{"formula": "tetragonal GaMn3", "case": "double counting: fixed, kelvin: 600", "xc": "PBEsol+DMFT at 600 K with a fixed double counting", "share of the density of states projected onto magnetic ions at the poorer gap edge in dynamical mean-field theory (0 if there is no gap or a wide band sets it) [%]": 0.0}
{"formula": "InCuY", "sg": "P-62m", "case": "spin-restricted", "xc": "r2SCAN meta-GGA", "incompressibility [GPa]": 83}
{"formula": "MoLiS2", "sg": "P-1", "xc": "r2SCAN+rVV10", "magnetization M [μB/atom]": 0.00}
{"formula": "ScRbF4", "sg": "Cmc2_1", "xc": "r2SCAN+rVV10", "calculated band-gap energy [eV]": 6.94}
{"formula": "Pt4Gd3Se", "sg": "P4/mmm", "xc": "r2SCAN meta-GGA", "enthalpy of formation [eV per atom]": -1.34}
{"formula": "MnSe2O5", "sg": "C2/c", "xc": "r2SCAN+U+rVV10", "enthalpy of formation [eV per atom]": -1.22}
{"formula": "Pt2Mo-type Ni2V", "xc": "r2SCAN meta-GGA", "magnetization M [μB/atom]": 0.00}
{"formula": "Re2TaB6", "sg": "R-3m", "xc": "r2SCAN meta-GGA", "magnetization M [μB/atom]": 0.00}
{"formula": "Pd3KAs2", "sg": "R-3m", "xc": "r2SCAN meta-GGA", "enthalpy of formation [eV per atom]": -0.36}
{"formula": "Gd5Na2Rb3O10", "sg": "P-1", "xc": "HSE06 hybrid DFT", "calculated minimum vertical gap between the valence and conduction bands [eV]": 4.87}
{"formula": "tetragonal thallium indium diselenide", "sg": "I4/mcm", "xc": "DFT (PBEsol)", "ρ_calc [g cm⁻³]": 7.30, "experiment": "density 7.18 g/cm³ (tetragonal, single crystal, 293 K)"}
{"formula": "Ga3AuCo", "sg": "P4/nmm", "xc": "r2SCAN meta-GGA", "shear modulus of elasticity [GPa]": 43, "E [GPa]": 114}
{"formula": "bismuth sulfochloride", "sg": "Pnma", "xc": "HSE06 hybrid DFT", "calculated minimum vertical gap between the valence and conduction bands [eV]": 2.80, "experiment": "band gap 1.89 eV (experimental value quoted from Springer Materials)"}
{"formula": "Eu2IF3", "sg": "P4/nmm", "xc": "r2SCAN+rVV10", "remark": "the magnetic order is undecided", "magnetization M [μB/atom]": 2.33}
{"formula": "LiRbTe", "sg": "P6_3/mmc", "xc": "DFT (PBE)", "enthalpy of formation [eV per atom]": -1.03}
{"formula": "CdLu2O4", "sg": "Fd-3m", "xc": "r2SCANh", "magnetization M [μB/atom]": 0.00}
{"formula": "Be5In2S8", "sg": "P2/m", "xc": "r2SCAN meta-GGA", "calculated band-gap energy [eV]": 2.75}
{"formula": "K2CoPtF6", "sg": "P4/m", "xc": "r2SCAN linear response, Monte Carlo", "T_N (linear response) [K]": 415}
{"formula": "MgSrCs2F6", "sg": "Fm-3m", "xc": "DFT (PBE)", "V/N [Å³ per atom]": 18.3}
{"formula": "MnOF", "sg": "P2_1/c", "xc": "r2SCAN+rVV10", "magnetization M [μB/atom]": 0.00}
{"formula": "MoV2Fe2O11", "sg": "P3", "xc": "r2SCAN+U", "ρ_calc [g cm⁻³]": 2.68, "energy relative to competing phases [meV per atom]": 34}
{"formula": "TiPa2BaN5", "sg": "Immm", "xc": "HSE06 hybrid DFT", "magnetization M [μB/atom]": 0.03}
{"formula": "CaGeIrO5", "sg": "C2/c", "xc": "r2SCAN meta-GGA", "maximum altermagnetic spin splitting [eV]": 0.13, "average AM spin splitting [eV]": 0.031, "energy by which the lowest altermagnetic ordering is favored over its best non-AM competitor [meV per magnetic atom]": 0.0}
{"formula": "ZrSr2GeO6", "sg": "P4/mbm", "xc": "HSE06 hybrid DFT", "calculated minimum vertical gap between the valence and conduction bands [eV]": 3.99}